Computed values

Q: What does GGA-PBEsol give for Sr₂TiBiS₆ (R3̄, rhombohedral)?
A: The DOS within ~0.2 eV of EF is 0.563 states/eV per atom.

Task: estimate the HSE result for Pd7Pb (Fm-3m).
Answer: DOS within ~0.2 eV of EF 0.781 states/eV per atom

Q: What does r²SCAN give for MnFe₂Si₃ (Cmmm, orthorhombic)?
A: The DOS within ~0.2 eV of EF is 0.433 states/eV per atom, the spin polarization around the Fermi energy is -44.18 %, the G_VRH is 105.5 GPa, the Hill-averaged Young's modulus is 262.0 GPa, the largest local spin magnetic moment μ_spin is 2.028 Bohr magnetons and the Poisson's ratio (Voigt–Reuss–Hill average) is 0.241.

Q: What does PBEsol+D3(BJ) give for Cu₂SnGeO₆ (Pmm2, orthorhombic) (-1.5% biaxial strain in the (001) plane)?
A: The DOS within ~0.2 eV of EF is 0.482 states/eV per atom.

Task: estimate the r²SCAN result for AlGa₄NAs₄ (R3m, rhombohedral).
Answer: DOS within ~0.2 eV of EF 0.025 states/eV per atom

Task: estimate the r²SCAN result for La₂MoO₂ (I4/mmm, tetragonal) (remark: doubtful: a missing or small moment may come from starting with too little spin, or none).
Answer: DOS within ~0.2 eV of EF 1.076 states/eV per atom

Task: estimate the WC result for FeIr₂Al₄ (I4/mmm, tetragonal) (on the lattice of FeCo2Al4).
Answer: DOS within ~0.2 eV of EF 0.243 states/eV per atom and largest local spin magnetic moment μ_spin 0.000 Bohr magnetons

Task: estimate the HSE result for zirconium monoboride (Pnma, orthorhombic).
Answer: DOS within ~0.2 eV of EF 0.403 states/eV per atom, G_VRH 160.7 GPa, Hill-averaged Young's modulus 376.0 GPa, Poisson's ratio (Voigt–Reuss–Hill average) 0.170, aggregate compressional wave velocity VP 8.011 km s⁻¹ and polycrystalline shear wave velocity 5.050 km s⁻¹

Q: What does r²SCAN give for θ-Al2Cu (I4/mcm)?
A: The DOS within ~0.2 eV of EF is 0.317 states/eV per atom, the G_VRH is 43.86 GPa, the Hill-averaged Young's modulus is 116.6 GPa, the elastic tensor component C11 is 189.1 GPa, the elastic tensor component C12 is 85.72 GPa and the elastic tensor component C13 is 68.66 GPa.
In experiments on it, the shear modulus is 41.4 GPa (4.2 K, ultrasonic pulse-echo) and the Young's modulus is 103 GPa.

Task: estimate the HSE result for Rh8Cu (I4/mmm) (on the lattice of Co8Cu) (remark: doubtful: it relaxed to a cell whose proportions differ from the given one's by over 8%).
Answer: DOS within ~0.2 eV of EF 1.023 states/eV per atom

Q: What does DFT-LDA give for Lu₄NO₃ (Pm3̄m, cubic) (on the lattice of Sc4NO3)?
A: The DOS within ~0.2 eV of EF is 0.225 states/eV per atom.

Task: estimate the GGA-PBEsol result for Sc₂YSe (R3m, rhombohedral).
Answer: DOS within ~0.2 eV of EF 1.215 states/eV per atom and mean carrier speed at the Fermi energy 1.413 10⁵ m/s

Task: estimate the r²SCAN result for TiAu (Pm3̄m, cubic) (on the lattice of WAu) (remark: doubtful).
Answer: DOS within ~0.2 eV of EF 0.778 states/eV per atom

Task: estimate the r²SCAN result for SrRu₂SiP (I4mm, tetragonal).
Answer: DOS within ~0.2 eV of EF 0.427 states/eV per atom

Q: What does r2SCAN+D3(BJ) give for diantimony tritelluride (R3̄m, rhombohedral) (+0.75% biaxial strain in the (10-10) plane)?
A: The DOS within ~0.2 eV of EF is 0.258 states/eV per atom, the energy difference ΔE with respect to the unstrained lattice is 0.369 meV per atom and the mean biaxial stress (tension positive) is 0.345 GPa.

Task: estimate the r²SCAN result for V₆MoRu (P4/mmm, tetragonal).
Answer: DOS within ~0.2 eV of EF 0.972 states/eV per atom

Task: estimate the r2SCAN+D3(BJ) result for Ta₂GaSe₂ (R3̄m, rhombohedral) (-0.75% biaxial strain in the (0001) plane).
Answer: DOS within ~0.2 eV of EF 0.426 states/eV per atom, energy difference ΔE with respect to the unstrained lattice 1.349 meV per atom and mean biaxial stress (tension positive) -1.391 GPa

Task: estimate the WC result for PrMo₂Si₂C (P4/mmm, tetragonal) (-2.25% biaxial strain in the (001) plane, other dimensions held).
Answer: DOS within ~0.2 eV of EF 0.519 states/eV per atom

Task: estimate the AM05 result for Zn₄S₂SeTe (R3m, rhombohedral).
Answer: DOS within ~0.2 eV of EF 0.164 states/eV per atom

Task: estimate the BEEF-vdW result for NpRh₂Ge₂ (I4/mmm, tetragonal) (remark: doubtful: the cells may be in different spin or electronic states, so their differences needn't come from the stated change).
Answer: DOS within ~0.2 eV of EF 1.626 states/eV per atom, spin polarization around the Fermi energy 71.05 % and largest local spin magnetic moment μ_spin 3.961 Bohr magnetons

Task: estimate the GGA-PBEsol result for IrPt (R-3m).
Answer: DOS within ~0.2 eV of EF 1.314 states/eV per atom, mean carrier speed at the Fermi energy 4.906 10⁵ m/s, G_VRH 146.9 GPa, Hill-averaged Young's modulus 385.0 GPa, relative total energy (I41/amd phase taken as zero) 16.80 meV per atom and Poisson's ratio (Voigt–Reuss–Hill average) 0.311

Q: What does BEEF-vdW give for AuCuIn₂Sb₄ (P3m1, trigonal) (remark: doubtful)?
A: The DOS within ~0.2 eV of EF is 0.484 states/eV per atom.

Task: estimate the DFT-LDA result for UAuSb2 (P4/nmm) (remark: not the ground state).
Answer: DOS within ~0.2 eV of EF 2.193 states/eV per atom, spin polarization around the Fermi energy 76.14 % and largest local spin magnetic moment μ_spin 1.965 Bohr magnetons

Q: What does WC give for AuZnAs (P63mc)?
A: The DOS within ~0.2 eV of EF is 0.170 states/eV per atom.